Calculated properties

NaCl-type MgSe by SevenNet-0 (machine-learned potential) → shear modulus (Hill average) 32.31 GPa, Young's modulus (Hill average) 83.59 GPa, elastic constant C11 104.9 GPa, elastic constant C12 48.81 GPa, elastic constant C44 35.50 GPa, Poisson's ratio (Hill average) 0.294
AgCu(001) surface (P4/nmm, tetragonal), 7.2 Å slab by EAM (force field) → surface energy 0.94 J/m2
PVO4 (I-4), (100) surface, 5.2 Å film by WC → largest spin moment on one atom 1.908 μB
ScInAlN3 (P3m1, trigonal) by HSEsol → computed widest gap near the Fermi level 2.833 eV, computed gap between filled and empty levels 2.833 eV
MgPb2(11-20) surface (P-6m2, hexagonal), 3.5 Å slab by PBE+D3 → work function 3.96 eV
ordered AlP0.2As0.8(11-20) surface (R3m, rhombohedral), 6.0 Å slab by PET-MAD-S 1.6 (machine-learned potential) → surface energy 0.90 J/m2
ZrNCl (R-3m), neutral H interstitial, 24-atom cell, from the pure elements by SCAN (remark: doubtful: it includes the strain energy of another functional's geometry) → formation energy 1.58 eV
MoSe2, Nb substituting for Mo in a sheet, with 14.3% niobium by HSE06 → electron affinity 5.56 eV
CsKO (F-43m, cubic), neutral vacant K site, pure-element reservoirs, 48-atom supercell by LDA → formation energy 1.07 eV
half-Heusler NiMnSb, neutral Mn-on-Ni antisite, cell size N_atoms = 24 by PBEsol (remark: doubtful) → density of states within about 0.4 eV of the Fermi level 0.339 states/eV per atom, spin polarisation near the Fermi level 72.08 %, net spin moment of the cell 29 μB, largest spin moment on one atom 3.601 μB
ordered HgS0.5Te0.5(11-20) surface (R3m, rhombohedral), 6.6 Å slab by AM05 → surface energy 0.21 J/m2
Li2TaNbS6 (Pmc2_1, orthorhombic) by PBE → lattice constant a 3.471 Å, lattice constant b 15.36 Å, lattice constant c 7.853 Å
delta-TiH2 (Fm-3m), F substituting for H, 1 in 16 by r²SCAN → lattice constant a 4.472 Å, mean distance from the doped site to its 4 nearest neighbours 2.028 Å, change in volume per atom 4.341 %
HfSiO4(010) surface (Cmmm, orthorhombic), 6.5 Å slab by LDA → electron affinity 5.64 eV
PdSe(11-20) surface (P6_3/mmc, hexagonal), 3.9 Å slab by MS2 → work function 4.80 eV
wurtzite BN(11-20) surface, 3.8 Å slab by PBE → computed smallest direct gap 2.724 eV [experiment: BN (hexagonal layered, P63/mmc): smallest direct gap 6.36 eV (film, 300 K, photocurrent excitation spectroscopy)]